Formula  Symmetry  Case  lab value  Theory  Remark  Result
Mg₂CdZn₂S₅  I4̄m2, No. 119  -  -  DFT-PBEsol  -  bulk modulus 66 GPa
Co₆BPb₂  P6̄2m, No. 189  -  -  BLYP  -  net magnetic moment 0.73 μB per atom
NiVO₄  P2/c, No. 13  under 3 GPa pressure  -  DFT-r2SCAN  -  lattice constant a 4.285 Å; lattice constant b 5.349 Å; lattice constant c 4.776 Å; density 5.267 g/cm³; mean distance to the nearest neighbour 1.821 Å; shortest distance from O to its first shell of neighbours 1.777 Å
Mg2Pt9Ni  P4/mmm  -  -  PET-OMat-S (machine-learned potential)  -  lowest optical phonon at the zone centre (negative if imaginary) 54.01 cm⁻¹
C₃H₁₂AlN  R3m, No. 160  -  -  r2SCAN+D3(BJ)  doubtful  hole mass (harmonic mean over directions) 3.510 m_e
oP10-iron tetraboride  -  +2% uniaxial strain parallel to [010]  unstrained FeB4 (Pnnm): band gap = 0 eV (a metal, no gap)  WC  -  calculated band gap 0.00 eV
ZnSb₂  P3̄m1, No. 164  -  -  DFT-HSE06  -  density of states within about 0.2 eV of the Fermi level 0.337 states/eV per atom; mean Fermi velocity 10.04 10⁵ m/s
Mg₄Pb  P3̄m1, No. 164  -  -  DFT-PBEsol  -  lowest optical phonon at the zone centre (negative if imaginary) 44.14 cm⁻¹
Sc₃GaAl₄N₈  Cm, No. 8  (010) in-plane biaxial strain of +2%  -  DFT-r2SCAN  -  mean electron effective mass 0.35 electron masses
Mo3C  Pnma  -  -  r2SCAN+rVV10  -  density of states within about 0.4 eV of the Fermi level 0.537 states/eV per atom
η-AuSn₄  Ccce, No. 68  +3% uniaxial strain parallel to [010]  -  DFT-PBEsol  doubtful  energy relative to the unstrained cell 2.817 meV/atom
HgZn₅S₅Se  P3m1, No. 156  -  -  DFT-PBEsol  -  volume 20.7 Å³ per atom
Mg2SnS4  I-42m  -  Mg2SnS4 (orthorhombic, Pnma): density = 3.237 g/cm³ (single crystal, calculated from X-ray cell)  DFT-HSE06  -  density 2.750 g/cm³; mean distance to the nearest neighbour 2.410 Å; lattice constant a 5.825 Å; lattice constant c 10.52 Å; mean distance from the S site to its 3 nearest neighbours 2.435 Å
ZrTiMo₂Si₂  Pmn2₁, No. 31  -  -  PET-MAD-S 1.6 (machine-learned potential)  -  shear modulus (Hill average) 103.7 GPa; Young's modulus (Hill average) 255.6 GPa; Poisson's ratio (Hill average) 0.232; longitudinal speed of sound in a polycrystal 6.677 km/s; transverse speed of sound in a polycrystal 3.944 km/s; elastic Debye temperature 515.5 K
tungsten triselenide (WSe₃)  P4/mbm, No. 127  -  -  PET-OMAD-S (machine-learned potential)  -  volume 35.0 Å³ per atom
Ti₄Ir₂Si₃Ge  Immm, No. 71  -  -  PET-OMat-S (machine-learned potential)  -  volume 15.0 Å³ per atom
Cu₃TaS₃Te  R3m, No. 160  -2% uniaxial strain parallel to [11̄00]  -  DFT-HSE06  -  mean electron effective mass 1.05 electron masses
Al₂InAs₃  Cmc2₁, No. 36  uniaxial strain ∥ [001]: +1.5%, transverse dimensions constant  -  DFT-r2SCAN  -  energy relative to the unstrained cell 2.462 meV/atom; uniaxial stress, positive in tension 2.119 GPa
tungsten carbide (WC)  P2₁3, No. 198  -  -  DFT-r2SCAN  -  density of states within about 0.2 eV of the Fermi level 0.446 states/eV per atom; energy relative to the P4/nmm structure 526.8 meV/atom
C4H4As8  P21/c  -  -  SevenNet-l3i5+D3(BJ) (machine-learned potential)  doubtful: it relaxed to a cell whose proportions differ from the given one's by over 8%  volume 16.4 Å³ per atom
wurtzite-derived beryllium silicon nitride  -  (010) in-plane biaxial strain of -1%  unstrained BeSiN2 (Pna21): volume = 8.36 Å³/atom (diffraction)  DFT-PBEsol  -  volume 8.2 Å³ per atom
ordered In₀.₅Ga₀.₅P  P3m1, No. 156  (0001) in-plane biaxial strain of -1.5%  unstrained In0.5Ga0.5P (alloy, F-43m): band gap = 1.85 eV (direct)  DFT (LDA)  -  calculated band gap 0.60 eV
Ag₂CdSnSe₄  Ama2, No. 40  -  Ag2CdSnSe4 (orthorhombic, Cmc21): formation enthalpy = -300.8 kJ/mol (298 K, EMF)  DFT-r2SCAN  -  formation energy -0.32 eV per atom
ScPd₆Sb  P4/mmm, No. 123  (100) in-plane biaxial strain of -1.2%  -  DFT-r2SCAN  -  lattice constant c 3.979 Å; density 10.60 g/cm³; mean distance to the nearest neighbour 2.768 Å; shortest distance from Sb to its first shell of neighbours 2.782 Å; longest distance from Sb to its first shell of neighbours 2.848 Å; strain normal to the (100) plane 1.148 %
Sc₄AsTeSe₃  P1, No. 1  ordered variant in P1  -  PET-OMAD-S (machine-learned potential)  -  volume 22.6 Å³ per atom
AuCu₂Ag  I4̄m2, No. 119  -  -  DFT-HSE06  without LO-TO splitting  highest zone-center phonon frequency 179 cm⁻¹
L10 VRh  -  uniaxial strain ∥ [100]: +2%, transverse dimensions constant  -  optB88-vdW  -  density of states within about 0.2 eV of the Fermi level 1.171 states/eV per atom; mean Fermi velocity 4.166 10⁵ m/s; energy relative to the unstrained cell 6.546 meV/atom; uniaxial stress, positive in tension 7.362 GPa
TaCo2Al5  I4/mmm  at 3 GPa  -  r2SCAN+rVV10  -  volume 13.2 Å³ per atom
MnP-type palladium monosilicide  Pnma, No. 62  -  volume = 14.51 Å³/atom (diffraction)  DFT-PBEsol  -  volume 14.5 Å³ per atom
BaCa₅O₆  C2/m, No. 12  -  -  rigid-ion Morse (force field)  -  lowest optical phonon at the zone centre (negative if imaginary) 123.3 cm⁻¹
Li₅HCl₄  I4/mmm, No. 139  +2% uniaxial strain parallel to [110]  -  HSE06+BSE  -  binding energy of the lowest direct exciton 1.135 eV; energy of the lowest bright exciton 4.679 eV; refractive index at 589 nm with excitons 1.909
Sn₅S₂Se₂Te  R3m, No. 160  under 0.5 GPa pressure  -  MS0  doubtful: the cell may not be fully relaxed  volume 26.6 Å³ per atom